{"formula": "CuAu-ordered Ga0.5Al0.5N", "sg": "P-4m2, no. 115", "case": "under biaxial strain of +1% in the (001) plane", "xc": "HSE06@PBE", "computed smallest direct gap [eV]": 3.891}
{"formula": "Pb10S9Se", "sg": "C2/m", "case": "+4.5% uniaxial strain along [001]", "xc": "DFT-PBEsol", "remark": "doubtful: the gap is so narrow that the bands may be crossed or inverted", "computed smallest direct gap [eV]": 0.310}
{"formula": "ordered AgCl0.5I0.5", "sg": "P4mm, no. 99", "xc": "MACE-MPA-0+D3(BJ) (machine-learned potential)", "remark": "without LO-TO splitting", "highest zone-center phonon frequency [cm⁻¹]": 163}
{"formula": "CuPt-ordered GaP0.5As0.5", "case": "under biaxial strain of +1.5% in the (11-20) plane", "xc": "DFT-PBEsol", "energy relative to the unstrained cell [meV/atom]": 4.919, "mean in-plane stress, positive in tension [GPa]": 2.416}
{"formula": "BiSbTe3", "sg": "P3m1, no. 156", "case": "P = 2 GPa", "xc": "rev-vdW-DF2", "volume [Å³ per atom]": 32.0}
{"formula": "ordered Cd0.25Zn0.75O", "sg": "P3m1, no. 156", "case": "uniaxial [0001] strain of +3%", "xc": "PBE+D2", "computed band gap [eV]": 0.16, "expt.": "Cd0.25Zn0.75O (alloy, P63mc): band gap = 2.46 eV (film, near-band-edge luminescence)"}
{"formula": "MgCdSe2", "sg": "R3m", "xc": "PBEsol+D3", "bulk modulus [GPa]": 53}
{"formula": "PdCu5Sn2", "sg": "Pm, no. 6", "xc": "SevenNet-0 (machine-learned potential)", "formation energy [eV per atom]": -0.12}
{"formula": "FeAsS", "sg": "P2_1/c, no. 14", "xc": "SevenNet-l3i5 (machine-learned potential)", "volume [Å³ per atom]": 14.5, "expt.": "volume = 14.62 Å³/atom (diffraction)"}
{"formula": "Al2CS", "sg": "R3m, no. 160", "xc": "DFT-PBE", "static dielectric constant": 11.2}
{"formula": "Li2RhGa", "sg": "F-43m, no. 216", "case": "under biaxial strain of +1.5% in the (001) plane", "xc": "DFT-PBEsol", "density of states within about 0.2 eV of the Fermi level [states/eV per atom]": 0.331, "mean Fermi velocity [10⁵ m/s]": 7.678, "mean in-plane stress, positive in tension [GPa]": 1.562}
{"formula": "YVF7", "sg": "P2_1/m, no. 11", "xc": "PBE+U", "lattice constant a [Å]": 5.941, "lattice constant b [Å]": 5.590, "lattice constant c [Å]": 8.489, "β of the conventional cell [°]": 107.8}
{"formula": "CdMn2Te3", "sg": "P3m1, no. 156", "case": "uniaxial [0001] strain of +1%", "xc": "DFT-PBE", "lattice constant a [Å]": 4.174, "lattice constant c [Å]": 20.36, "density [g/cm³]": 6.544, "mean distance to the nearest neighbour [Å]": 2.925, "shortest distance from Cd to its first shell of neighbours [Å]": 3.030, "longest distance from Cd to its first shell of neighbours [Å]": 3.093}
{"formula": "PbFe2O4", "sg": "Cc, no. 9", "case": "+1.5% shear, axes [010] and [001]", "xc": "DFT-PBE", "mean distance to the nearest neighbour [Å]": 1.924, "shortest distance from O to its first shell of neighbours [Å]": 1.842, "longest distance from O to its first shell of neighbours [Å]": 1.883}
{"formula": "Ca2TiSnO6", "sg": "Fm-3m", "xc": "vdW-DF-C09", "volume [Å³ per atom]": 12.4}
{"formula": "ordered Ba0.5Ca0.5TiO3", "sg": "P4/mmm, no. 123", "xc": "DFT-PBEsol", "remark": "doubtful", "hole mass (harmonic mean over directions) [m_e]": 1.141}
{"formula": "SnHf3Ge4", "sg": "P3m1", "xc": "DFT-PBE", "density of states within about 0.4 eV of the Fermi level [states/eV per atom]": 0.556}
{"formula": "RhCo", "sg": "P-6m2, no. 187", "case": "under biaxial strain of +0.5% in the (11-20) plane", "xc": "DFT-PBEsol", "density of states at the Fermi level [states/eV per atom]": 1.135, "mean Fermi velocity [10⁵ m/s]": 3.609, "spin polarisation near the Fermi level [%]": -10.31, "largest spin moment on one atom [μB]": 1.926, "energy relative to the unstrained cell [meV/atom]": 0.831, "mean in-plane stress, positive in tension [GPa]": 2.398}
{"formula": "TlSr2AsCl2", "sg": "P-6m2", "case": "on the lattice of KSr2AsCl2", "xc": "DFT-r2SCAN", "density of states within about 0.2 eV of the Fermi level [states/eV per atom]": 0.458}
{"formula": "CdCr2O5", "sg": "Cmcm, no. 63", "xc": "DFT-r2SCAN", "net magnetic moment [μB per atom]": 0.50}
{"formula": "LaLuAl2O6", "sg": "I-42m", "xc": "DFT-PBEsol", "remark": "doubtful", "mean distance from the Lu site to its 8 nearest neighbours [Å]": 2.449}
{"formula": "ScAlO3", "sg": "Cm, no. 8", "xc": "DFT-PBE", "computed band gap [eV]": 3.89}
{"formula": "ordered PtIn1.5Ga0.5", "sg": "P-4m2, no. 115", "xc": "revPBE", "volume [Å³ per atom]": 22.3}
{"formula": "Cd2SnSe2Te", "sg": "Imm2", "xc": "DFT-PBE", "density of states within about 0.2 eV of the Fermi level [states/eV per atom]": 0.218}
{"formula": "Sm2Mn3Ir9", "sg": "Cmcm, no. 63", "xc": "DFT-PBE", "formation energy [eV per atom]": -0.25}
{"formula": "ordered RuGe0.25Si0.75", "sg": "R3, no. 146", "case": "+3.6% biaxial (11-20) strain at constant perpendicular cell length", "xc": "DFT-PBE", "remark": "doubtful: the gap is so narrow that the bands may be crossed or inverted", "computed smallest direct gap [eV]": 0.204}
{"formula": "B1 CdS", "xc": "PBE+D3(BJ)", "formation energy [eV per atom]": -0.65, "expt.": "CdS (hexagonal, P63mc): formation enthalpy = -161.9 kJ/mol"}
{"formula": "GeScInSe4", "sg": "I-4m2, no. 119", "case": "uniaxial [001] strain of -1%", "xc": "DFT-PBEsol", "lattice constant a [Å]": 5.482, "lattice constant c [Å]": 10.83, "density [g/cm³]": 5.593, "mean distance to the nearest neighbour [Å]": 2.680, "shortest distance from In to its first shell of neighbours [Å]": 2.741, "longest distance from In to its first shell of neighbours [Å]": 2.753}
{"formula": "ordered Sn0.5Ge0.5", "sg": "R-3m, no. 166", "case": "uniaxial [11-20] strain of +2.25%", "xc": "PET-MAD-S 1.6 (machine-learned potential)", "volume [Å³ per atom]": 29.3}
{"formula": "B2 AgZn", "xc": "DFT-PBE", "density of states within about 0.2 eV of the Fermi level [states/eV per atom]": 0.250, "mean Fermi velocity [10⁵ m/s]": 14.02, "shear modulus (Hill average) [GPa]": 22.27, "Young's modulus (Hill average) [GPa]": 61.80, "elastic constant C11 [GPa]": 97.69, "elastic constant C12 [GPa]": 88.77, "expt.": "C11 = 101.9 GPa (ultrasonic pulse-echo data of Matsuo 1980)"}
{"formula": "CdBeZn2Se2Te2", "sg": "Cmm2, no. 35", "xc": "DFT-r2SCAN", "computed band gap [eV]": 1.67}
{"formula": "CuGaSSe", "sg": "P3m1, no. 156", "case": "+1% biaxial (11-20) strain at constant perpendicular cell length", "xc": "DFT-PBE", "mean distance to the nearest neighbour [Å]": 2.375, "shortest distance from Ga to its first shell of neighbours [Å]": 2.401, "longest distance from Ga to its first shell of neighbours [Å]": 2.495}